DFT results

[HSE06@PBE] GeSiO4 [P21], constrained to the SnSiO4 lattice: computed smallest direct gap = 5.808 eV
[r2SCAN] SrPbTa2O6 [Fm-3m]: energy of formation = -2.67 eV/atom
[PBE] Ba2Sr2MoRuO8 [Amm2], +2% (001) biaxial strain, out-of-plane dimension fixed: computed smallest direct gap = 0.493 eV
[PBEsol] Na3LiZn2S4 [Imm2], +1.6% uniaxial strain along [100]: volume = 19.6 Å³/atom
[PBE] Sn4SSeTe2 [Pmm2]: energy of formation = -0.34 eV/atom
[optB88-vdW] Zn5S4Se [I-4m2], -2.4% equibiaxial strain in (001): volume = 20.7 Å³/atom
[PW91] WSiC2 [R3m]: energy of formation = 0.26 eV/atom
[vdW-DF-cx] RuCo3 [R-3m]: computed band gap = 0.00 eV
[LDA+SOC] tetradymite-type Sb2SeTe2 [R-3m], +1% biaxial strain in the (0001) plane (remark: doubtful: the gap is so narrow that the bands may be crossed or inverted): computed smallest direct gap = 0.265 eV; vs expt.: unstrained Sb2SeTe2 (R-3m): band gap = 0.34 eV (296 K, optical transmission)
[MACE-MPA-0 (machine-learned potential)] KInSe2 [I-42d]: volume = 34.3 Å³/atom; vs expt.: KInSe2 (C2/c): volume = 31.17 Å³/atom (diffraction)
[PW91] TaW [Cmmm]: volume = 17.0 Å³/atom
[rSCAN] Ti2CSn MAX phase [P63/mmc]: density of states within about 0.2 eV of the Fermi level = 0.422 states/eV per atom
[PET-OMat-S+D3(BJ) (machine-learned potential)] In2GaSb3 [P3m1]: lowest optical phonon at the zone centre (negative if imaginary) = 25.85 cm⁻¹
[GW (G0W0@PBE)] AgNaCl2 [R-3m]: computed smallest direct gap = 4.565 eV
[PBE] Pb2GeSiO8 [C2/m] (remark: doubtful: the gap is so narrow that the bands may be crossed or inverted): computed band gap = 0.06 eV
[r²SCAN+D3(BJ)] Sb2SSeI2, sheet: ionization energy = 6.30 eV